DFT results

InGa5P3As3 in P3m1 was studied in PBEsol, where its Hill shear modulus equals 42.85 GPa, its modulus of elasticity (Hill average) equals 107.3 GPa, its elastic stiffness constant C$_{11}$ equals 135.3 GPa, its elastic stiffness constant C$_{12}$ equals 42.88 GPa and its elastic stiffness constant C$_{13}$ equals 35.96 GPa.
WNi2Ag in P4/mmm was studied in r²SCAN+rVV10, where its E$_{form}$ equals 0.1 eV atom⁻¹.
Within r²SCAN+SOC, hexagonal intermetallic Sc$_{3}$Sn in No. 194 (on the lattice of Ti3Sn) is found to have a density of states N(E) averaged over approximately E$_{F}$ ± 0.2 eV of 1.484 states/eV per atom.
Within optB88-vdW, cubic intermetallic PdCd in No. 221 (remark: without LO-TO splitting) is found to have a highest Γ-point phonon frequency of 155 cm⁻¹.
Within PBEsol, orthorhombic VW$_{3}$N$_{4}$ (vanadium tungsten nitride) in No. 38 is found to have a calculated energy gap of 0.0 eV.
hexagonal Ba$_{2}$Zn$_{2}$GeSn in No. 187 was studied in MACE-MPA-0 (machine-learned potential), where its E$_{form}$ equals -0.5 eV atom⁻¹.
orthorhombic intermetallic Ag$_{2}$CuIn in No. 44 was studied in PET-OMat-S (machine-learned potential) (remark: doubtful), where its lowest optical-branch frequency at the BZ center (negative for an imaginary mode) equals 81.05 cm⁻¹.
Within r2SCAN, rhombohedral Pd$_{3}$IrGeSi$_{3}$ in No. 146 is found to have a density of states N(E) averaged over approximately E$_{F}$ ± 0.2 eV of 0.319 states/eV per atom.
Within HSE06, orthorhombic Rb$_{3}$Li$_{2}$I$_{5}$ (rubidium lithium iodide) in No. 71 is found to have a calculated energy gap of 4.4 eV.
Within r2SCAN, tetragonal TiIn$_{4}$N$_{5}$ (titanium indium nitride) in No. 119 is found to have a calculated density of 6.420 g/cc, a mean distance to the closest neighbouring atom of 2.103 Å, an a of 3.476 Å, a c of 24.71 Å and an average nearest-neighbor distance at the 4-coordinate Ti site of 1.997 Å.
Within LDA, orthorhombic calcium orthosilicate (Ca$_{2}$SiO$_{4}$) in No. 70 is found to have a harmonic average of the effective mass of holes over crystal directions of 1.492 m₀.
Ti3Ru4Cu in R-3m was studied in r2SCAN, where its intrinsic resistivity at 300 K equals 27 micro-ohm cm.
monoclinic SrW$_{2}$O$_{6}$ (strontium tungsten oxide) in No. 12 was studied in PBEsol, where its E$_{form}$ equals -2.4 eV atom⁻¹.
Within PBEsol, orthorhombic Zr$_{2}$Hf$_{2}$CoIrSi$_{4}$ in No. 21 (on the lattice of Zr2Ta2CoIrSi4) is found to have a calculated energy gap of 0.0 eV.
Within r2SCAN, orthorhombic intermetallic MoCuAl in No. 74 is found to have an E$_{form}$ of -0.2 eV atom⁻¹.
rhombohedral intermetallic Mg$_{2}$RuGa$_{3}$ in No. 166 (-3% biaxial strain in the (0001) plane) was studied in LDA, where its density of states N(E) averaged over approximately E$_{F}$ ± 0.2 eV equals 0.364 states/eV per atom.
Within r2SCAN, rhombohedral VFe$_{4}$AlSi$_{2}$ (vanadium iron aluminum silicide) in No. 166 is found to have an E$_{form}$ of -0.4 eV atom⁻¹.
Within HSE06, Hg5SSe2Te2 in R3m is found to have a calculated energy gap of 0.0 eV.
trigonal BaAg$_{2}$S$_{2}$ (barium silver sulfide) in No. 164 was studied in WC, where its E$_{form}$ equals -1.0 eV atom⁻¹.
Within rev-vdW-DF2, La2PdPt in Amm2 (on the lattice of La2PdCu) is found to have a calculated energy gap of 0.0 eV.
cubic BaFeO$_{3}$ in No. 221 was studied in rSCAN, where its net magnetization equals 0.8 Bohr magnetons per atom. Experiment gives it a saturation moment per atom of 0.7 μB (cubic perovskite, powder, in a saturating field, magnetisation).
Within r2SCAN, B2 VRu (+4.5% uniaxial strain along [111]) is found to have a density of states N(E) averaged over approximately E$_{F}$ ± 0.2 eV of 1.587 states/eV per atom, a mean Fermi speed of 3.069 10⁵ m/s, a strain energy of 20.43 meV/atom and an applied uniaxial stress (σ > 0 for tension) of 10.56 GPa.
orthorhombic calcium metagermanate perovskite (-2.25% biaxial strain in the (100) plane) was studied in r²SCAN+D3(BJ) (remark: without LO-TO splitting), where its highest Γ-point phonon frequency equals 841 cm⁻¹.
hawleyite (cadmium monosulfide) (-1% uniaxial strain along [001]) was studied in PET-OMat-S (machine-learned potential), where its mean atomic volume equals 26 A^3/atom. Experiment gives unstrained CdS (F-43m) a volume of 24.81 Å³/atom (diffraction).